First-principles data

PtSe$_2$, atomically thin sheet, -1.5% biaxial strain in its plane | PBE+SOC | calculated minimum direct band gap 1.381 eV
MgPb2Zn3Se6 [P31m], on the lattice of MgCd2Zn3Se6 | DFT-LDA | calculated energy band gap 0.0 eV
CoRu [R-3m] | DFT-LDA (remark: not the ground state) | electronic DOS in a window of about ±0.2 eV centered on the Fermi energy 1.331 states/eV per atom | mean Fermi velocity ⟨v$_F$⟩ 4.194 10⁵ m/s | maximum spin magnetic moment on a single atom 0.000 μ_B
Ba$_2$ZrTaO$_6$ [P4/mmm] | MACE-MPA-0 (machine-learned potential) | C44 65.85 GPa | Poisson's ratio (Voigt–Reuss–Hill average) 0.284 | longitudinal sound speed in the polycrystalline material 5.877 km s⁻¹ | shear sound speed (polycrystalline) 3.229 km s⁻¹ | Debye temperature Θ$_D$ from the average sound velocity 436.8 K
Mg$_3$Hf$_2$O$_7$ [Cmc2$_1$] | r²SCAN (remark: doubtful: it includes the strain energy of another functional's geometry) | E$_{form}$ -3.4 eV per atom
Pb$_2$TiSnO$_6$ [Pmm2], +2.4% biaxial strain in the (001) plane | GGA-PBEsol | strain energy per atom 11.02 meV/atom | average in-plane stress (tensile positive) 5.660 GPa
Gd2Au2GaP [P-6m2] | SevenNet-0 (machine-learned potential) | bulk elastic modulus 100 GPa
MnCoFe$_6$ [R-3m] | MACE-MPA-0 (machine-learned potential) | bulk elastic modulus 173 GPa
Hg$_4$SnSe$_4$Te [R3m] | GGA-PBE | V/N 26 Å^3/atom
Ge$_3$Si [P-6m2] | MACE-MPA-0 (machine-learned potential) | bulk elastic modulus 78 GPa
KNi$_2$Se$_2$ [I4/mmm], +1.6% biaxial strain in the (001) plane | GGA-PBEsol | electronic DOS in a window of about ±0.2 eV centered on the Fermi energy 1.046 states/eV per atom | strain energy per atom 1.975 meV/atom | average in-plane stress (tensile positive) 1.006 GPa
SnSi$_2$O$_6$ [C2], -2.4% biaxial strain in the (001) plane | GGA-PBEsol | strain energy per atom 4.212 meV/atom | average in-plane stress (tensile positive) -1.513 GPa
ZrGeCSi [P3m1] | GGA-PBEsol | V/N 18 Å^3/atom
In [Pm-3m] | GGA-PBE | electronic DOS in a window of about ±0.2 eV centered on the Fermi energy 0.560 states/eV per atom | mean Fermi velocity ⟨v$_F$⟩ 13.10 10⁵ m/s | C11 73.22 GPa | C12 13.97 GPa | C44 -5.61 GPa
NiZnGa$_2$ [P-3m1], at 6 GPa | GGA-PBEsol | a-axis lattice constant 3.756 Å | length of lattice vector c 4.774 Å | ρ 7.501 g/cm³ | mean NN distance 2.380 Å | minimum first-shell coordination distance d$_{min}$ of Ga 2.377 Å | first-shell Ga bond distance (max.) 2.914 Å
Na2Zn2CS [P4mm] | SevenNet-l3i5 (machine-learned potential) (remark: without LO-TO splitting) | highest phonon wavenumber at q = 0 (without LO–TO splitting) 514 cm⁻¹
Ba2Zr2Pd3O8 [I4/mmm] | GGA-PBE (remark: doubtful) | electronic DOS in a window of about ±0.4 eV centered on the Fermi energy 0.526 states/eV per atom
WMo3S4Se4 [P3m1] | PBE+D3(BJ) | calculated energy band gap 0.3 eV
HfSiO$_4$ [P2$_1$] | r²SCAN | V/N 20 Å^3/atom; vs expt.: HfSiO4 (I41/amd): volume 10.73 Å³/atom (diffraction)
Ba$_4$HfO$_6$ [R-3c], +0.5% uniaxial strain along [0001] | GGA-PBEsol | calculated energy band gap 3.1 eV
HfZr$_2$TiS$_8$ [P-42m] | GGA-PBEsol | ρ 4.738 g/cm³ | mean NN distance 2.445 Å | a-axis lattice constant 6.176 Å | length of lattice vector c 6.113 Å | S-site bond distance averaged over the first neighbor shell 2.494 Å
MgS [P6$_3$mc] | r²SCAN | conduction-band effective mass 0.28 m_0
CuZnO$_2$ [P3m1], at 12 GPa | GGA-PBEsol | electronic DOS in a window of about ±0.2 eV centered on the Fermi energy 0.597 states/eV per atom | mean Fermi velocity ⟨v$_F$⟩ 2.360 10⁵ m/s | enthalpy difference with respect to the Cm structure -11.03 meV/atom
Al$_2$PAs [R-3m] | r²SCAN (remark: doubtful) | mean Fermi velocity ⟨v$_F$⟩ 7.579 10⁵ m/s